Calculated properties

crystal	symmetry	case	measured	method	volume [Å³/atom]
beta-HgS	F-43m	+2.4% uniaxial strain along [110]	unstrained HgS (F-43m): volume 25.05 Å³/atom (diffraction)	PBEsol	25.7
rhombohedral InGa6P3Sb4	R3m	-	-	PET-OMat-S (machine-learned potential)	26.8